First-principles data

crystal & space group & method & remark & result & observed \\
\hline
BSbO4 & No. 181 & DFT (PBEsol) & doubtful & reciprocal of the direction-averaged inverse hole effective mass 2.596 m_0 & - \\
rhombohedral Sb & R-3m & PET-OMat-S (machine-learned potential) & - & average volume per atom 32.0 A^3/atom & volume 30.20 Å³/atom (diffraction) \\